DFT results

| Crystal | Space group | System | Theory | Remark | Result | expt. |
|---|---|---|---|---|---|---|
| H1 In1 Rb1 Sb1 | P3m1 | - | DFT (PBEsol) | without LO-TO splitting | highest optical phonon frequency at Γ 1392 cm^-1 | - |
| YZn2GaAl | Imm2 | - | DFT (PBEsol) | - | density of states within about 0.2 eV of the Fermi energy 0.194 states/eV per atom; VRH shear modulus G 57.93 GPa; VRH-averaged elastic modulus E 142.9 GPa; direction-averaged ω$_p$ 4.348 eV; (ρλ)_avg over directions 22.65 10⁻¹⁶ Ω m²; VRH Poisson's ratio 0.233 | - |
| CrMn2Ni | Fm-3m | - | DFT (LDA) | doubtful | volume per atom 10.6 A^3/atom | - |
| Al2 Ga3 P2 Sb3 | R3m | -0.5% biaxial strain in the (0001) plane | DFT (PBEsol) | without LO-TO splitting | highest optical phonon frequency at Γ 375 cm^-1 | - |
| Fe1 Ge1 Ru1 Ti1 | F-43m | +3% uniaxial strain along [001] | PET-OMat-S (machine-learned potential) | - | volume per atom 13.4 A^3/atom | - |
| AgTlSe2O8 | C2/m | - | DFT (r2SCAN) | - | mass density 5.496 g cm⁻³; mean nearest-neighbor separation 1.753 Å; a 8.454 Å; b 5.692 Å; lattice constant c 7.513 Å; ∠(a, c) of the conventional cell 90.85 deg | - |
| Pt1 V1 | P2$_1$/m | - | CHGNet 0.3.0 (machine-learned potential) | - | volume per atom 14.3 A^3/atom | Pt1 V1 (P4/mmm): volume = 14.08 Å³/atom (diffraction) |
| ordered GeS$_{0.8}$Te$_{0.2}$ | C2/m | - | PET-OMAD-S (machine-learned potential) | without LO-TO splitting | highest optical phonon frequency at Γ 218 cm^-1 | - |